Computed values

Within DFT (LDA), a substitutional Te impurity at the As site (next to 1 Ga and 3 In) in trigonal InGa2As2Sb (space group P3m1) (12.5% Te) is found to have a unit-cell parameter a of 4.222 Å, a unit cell dimension c of 10.34 Å, a ⟨d⟩ from the doped site to its 4 NNs of 2.787 Å and an atomic volume change ΔΩ/Ω_0 of 2.974 %.
K2NiF4-type Ba2RuO4 was studied in DFT-PBE, where its unit-cell parameter a equals 4.015 Å, its unit cell dimension c equals 13.56 Å, its volumetric mass density equals 6.681 g cm⁻³, its avg. NN distance r_NN equals 2.234 Å and its minimum nearest-neighbour distance equals 2.008 Å. Measurements on it find a = 3.99, c = 13.43 Å (powder, X-ray diffraction).
Within DFT-PBE, DyLaRu6B4 (space group P6/mmm) is found to have a unit-cell parameter a of 5.554 Å, a unit cell dimension c of 6.049 Å, a volumetric mass density of 9.773 g cm⁻³, an avg. NN distance r_NN of 2.335 Å and a B–neighbour distance averaged over the 6 closest atoms of 2.204 Å.
AuMn (space group Pm-3m) was studied in DFT-PBEsol, where its unit-cell parameter a equals 3.138 Å. In the lab, it shows a = 3.255 Å (β, CsCl type).
Within DFT-PBEsol, Ge2Sb2Se2Te3 (space group Cm) is found to have a unit-cell parameter a of 13.15 Å, a lattice parameter b of 5.832 Å, a unit cell dimension c of 9.321 Å, a volumetric mass density of 6.072 g cm⁻³, an avg. NN distance r_NN of 2.752 Å and a lattice parameter β (conventional cell) of 134.7 deg.
Within DFT-PBEsol, Sn substituting for In (site 1 of 2) in CdIn2Se4 (space group Aem2) (25% Sn) is found to have a unit-cell parameter a of 8.265 Å, a lattice parameter b of 8.716 Å, a unit cell dimension c of 11.15 Å, a ⟨d⟩ from the doped site to its 4 NNs of 2.696 Å and an atomic volume change ΔΩ/Ω_0 of 1.681 %.
Within DFT-PBE, a substitutional Se impurity at the P site (next to 4 Al) in orthorhombic GaAl5P6 (space group C222) (1 in 12) is found to have a unit-cell parameter a of 5.526 Å, a lattice parameter b of 16.45 Å, a unit cell dimension c of 5.545 Å, a ⟨d⟩ from the doped site to its 4 NNs of 2.544 Å and an atomic volume change ΔΩ/Ω_0 of 0.655 %.
Within DFT (LDA), tetragonal selenium monosulfide (SeS) (space group P4/mmm) is found to have a unit-cell parameter a of 3.717 Å, a unit cell dimension c of 2.730 Å, a volumetric mass density of 4.888 g cm⁻³, an avg. NN distance r_NN of 2.629 Å and a minimum nearest-neighbour distance of 2.629 Å. In experiments on SeS (phase not stated), the density is 3.056 g/cm³ (273 K).
Within rev-vdW-DF2, Bi substituting for Te in TaMoSe2Te2 (space group P-6m2) (1 in 8) is found to have a unit-cell parameter a of 3.467 Å, a unit cell dimension c of 13.55 Å, a ⟨d⟩ from the doped site to its 3 NNs of 2.915 Å and an atomic volume change ΔΩ/Ω_0 of -0.242 %.
Mg2WB6 (space group P6/mmm) was studied in DFT-PBEsol, where its unit-cell parameter a equals 3.013 Å and its unit cell dimension c equals 10.47 Å.
Within DFT-PBEsol, monoclinic MgCd3S2Se2 (space group Cm) is found to have a unit-cell parameter a of 13.90 Å, a lattice parameter b of 4.188 Å, a unit cell dimension c of 7.230 Å, a volumetric mass density of 4.678 g cm⁻³, an avg. NN distance r_NN of 2.529 Å and a lattice parameter β (conventional cell) of 100.1 deg.
Within DFT-PBEsol, hexagonal Li2Fe3VO8 (space group P6_3mc) (remark: doubtful) is found to have a unit-cell parameter a of 5.573 Å and a unit cell dimension c of 9.223 Å.